First-principles data

crystal  symmetry  system  lab value  functional  remark  result
Zn2Cd2STe3  Cm, No. 8  -  -  PET-OMAD-S (machine-learned potential)  -  K0 48 GPa
Al2GaScN4  Pm, No. 6  uniaxial [010] strain of +2.25%, laterally clamped  -  HSE06  -  computed band gap 4.23 eV
Pb4S2SeTe  -  2D sheet  -  PBE  -  orientationally averaged effective hole mass (harmonic average) 0.309 m0
EuPtIn  Pnma  -  -  PBE+U  -  total magnetic moment per atom 2.37 μB per atom
NiCoFe2  Pmm2, No. 25  -  -  EAM (force field)  -  lowest zone-center optical phonon frequency (negative if imaginary) 55.76 1/cm
Ge4S2SeTe  Cm, No. 8  uniaxial strain ∥ [001]: -1.5%  -  HSE06@PBE  -  computed Eg (direct) 0.626 eV
AlInP2  P4/mmm  -  -  r2SCAN  -  DOS near EF (about ±0.2 eV) 0.474 states/eV per atom
Zn3S2Se  Imm2, No. 44  (010) biaxial strain, ε = -2%  -  revPBE  -  strain energy Es 6.003 meV atom⁻¹; mean in-plane stress (negative in compression) -2.322 GPa
cubic perovskite MoPbO3  -  -  -  SevenNet-l3i5 (machine-learned potential)  -  K0 157 GPa
LiNaS2  P3m1, No. 156  (0001) biaxial strain, ε = +0.5%  -  PBEsol  doubtful: the differences between the cells may be largely numerical noise or rounding  orientationally averaged effective hole mass (harmonic average) 1.320 m0
BaSb2O6  P-31m, No. 162  -  volume = 15.59 Å³/atom (294 K, diffraction)  PET-MAD-S 1.6 (machine-learned potential)  -  average volume per atom 15.9 Å3/atom
AlGa2N3  P3m1, No. 156  P3m1-type order, 17% pairs of dissimilar atoms  -  PBE  doubtful: it includes the strain energy of another functional's geometry  ΔEf -0.76 eV atom⁻¹
Zr2PbBaO6  Pmm2, No. 25  (001) biaxial strain, ε = -3%  -  HSE06@PBE  -  computed band gap 4.93 eV
AlScSe3  P63/mmc, No. 194  -  -  SevenNet-l3i5 (machine-learned potential)  -  average volume per atom 24.3 Å3/atom
WHfO5  Pm, No. 6  +2.4% shear deformation between [010] and [001]  -  r2SCAN  -  average nearest-neighbor distance 1.889 Å; minimum distance from O to its nearest neighbors 1.758 Å; maximum first-shell O–neighbour separation r_max 2.113 Å
VLi3O4  Pmn21, No. 31  (001) biaxial strain, ε = -0.75%  -  PBEsol  -  lowest zone-center optical phonon frequency (negative if imaginary) 139.4 1/cm; mean clamped-ion dielectric constant 3.257; long-wavelength index of refraction (isotropic average) 1.805
Co2Na7RbO6  C2/m, No. 12  -  -  PBE+U  -  total magnetic moment per atom 0.00 μB per atom
PtRb2C2  P-3m1, No. 164  -  -  LDA  -  ΔEf -0.02 eV atom⁻¹
Ca2TiSnO6  P4/mmm  -  -  r2SCAN  -  computed band gap 2.19 eV
t-HfO2  -  -  HfO2 (P21/c): volume = 11.53 Å³/atom (diffraction)  PET-OMAD-S (machine-learned potential)  -  average volume per atom 10.9 Å3/atom
MgCuO2  P4mm  -  -  LDA  doubtful: it includes the strain energy of another functional's geometry  ΔEf -1.59 eV atom⁻¹
Ag4ScLa3  Im-3m, No. 229  -  -  MS2  doubtful: it includes the strain energy of another functional's geometry  ΔEf -0.19 eV atom⁻¹
CuGaCl4  P2/m  -  -  HSEsol  -  computed band gap 2.26 eV
Pb2Au3Ni  Pmna, No. 53  -  -  PBE  -  total magnetic moment per atom 0.07 μB per atom